Computed values

TiNb$_{2}$Mo$_{3}$ in No. 65; mBEEF; atomic volume 16 Å³/atom
Mg$_{4}$CdZnO$_{6}$ in No. 10; PET-MAD-S 1.6 (machine-learned potential); Hill shear modulus 92.87 GPa; Hill-averaged Young's modulus 232.9 GPa; ν$_{H}$ 0.254; polycrystalline longitudinal sound velocity 7.420 km/s; S-wave velocity of the polycrystalline material 4.261 km/s; θ$_{D}$^el 653.2 K
AsKP₂Zn₄ in P4/mmm; r2SCAN+rVV10; m$_{e}$* 0.22 m_0
CuAu-ordered copper indium selenide, -3% biaxial strain in the (001) plane; r²SCAN (remark: without LO-TO splitting); highest phonon wavenumber at q = 0 (without LO–TO splitting) 221 cm-1; vs experimental value: unstrained CuInSe2 (I-42d): highest zone-centre phonon 212 cm⁻¹ (unpolarised far-infrared reflectivity)
MgCd2Zn3S6 in Pmm2; GGA-PBEsol; E$_{f}$ -0.9 eV per atom
NbRuAs in No. 216; PET-MAD-S 1.6 (machine-learned potential); lowest optical phonon frequency at Γ (imaginary shown as negative) 198.3 cm-1; average κ$_{L}$ at 300 K 28.29 W/(m·K); mean κ$_{lat}$ of the monoisotopic crystal at T = 300 K 29.32 W/(m·K)
magnesium germanium nitride (MgGeN$_{2}$) in No. 160; PET-OMat-S (machine-learned potential); atomic volume 12 Å³/atom
Mg$_{3}$Cu$_{2}$Tl in No. 123; WC; density of states within about 0.2 eV of the Fermi energy 0.286 states/eV per atom